First-principles data

At the rVV10 level, SnTiS2Se2 in P3m1 shows a mean atomic volume of 23.5 Å3/atom. According to optB88-vdW, AgAl2O3Br in Cm has a mean atomic volume of 15.4 Å3/atom. According to r2SCAN, L10 PtPd has a mean atomic volume of 15.2 Å3/atom. At the optB88-vdW level, orthorhombic ordered AuSn₀.₅Ge₀.₅Te₂ in Fmm2, orthorhombic shows a mean atomic volume of 33.8 Å3/atom. In the lab, BiSeI (Pnma) shows a volume of 32.34 Å³/atom (293 K, diffraction). According to LDA, orthorhombic bismuth selenide iodide in Cmc2₁, orthorhombic has a mean atomic volume of 32.7 Å3/atom. At the PET-MAD-S 1.6 (machine-learned potential) level, rhombohedral ordered W₀.₅Mo₀.₅O₃ in R3m, rhombohedral shows a mean atomic volume of 14.2 Å3/atom. At the r²SCAN+D4 level, Li4AgCl5 in R3m (+2% uniaxial strain along [1-100]) shows a mean atomic volume of 21.4 Å3/atom. According to Stillinger-Weber (force field), orthorhombic Hg₃STe₂ in Cmc2₁, orthorhombic has a mean atomic volume of 30.5 Å3/atom. At the PBEsol level, cubic MnRhPtAl in F4̄3m, cubic shows a mean atomic volume of 13.8 Å3/atom. At the PBEsol level, Mg3CuAl3Si2 in P-62m shows a mean atomic volume of 16.8 Å3/atom. According to r2SCAN, Au4Sn in I4/m has a mean atomic volume of 18.6 Å3/atom. At the SevenNet-l3i5+D3(BJ) (machine-learned potential) level, rhombohedral Sc₂CCl₂ in R3̄m, rhombohedral shows a mean atomic volume of 17.9 Å3/atom. At the r²SCAN-L level, cubic Zn₇Al in Fm3̄m, cubic shows a mean atomic volume of 14.9 Å3/atom. According to r2SCAN, Zr2Ir3Cd2 in R-3m (-2.4% uniaxial strain along [1-100]) has a mean atomic volume of 18.7 Å3/atom. According to MS2, hexagonal YRh₃B₂ in P6/mmm, hexagonal has a mean atomic volume of 13.0 Å3/atom. At the r²SCAN+rVV10 level, cubic MgTiRuIr in F4̄3m, cubic ((111) plane strained biaxially by +1%) shows a mean atomic volume of 14.6 Å3/atom.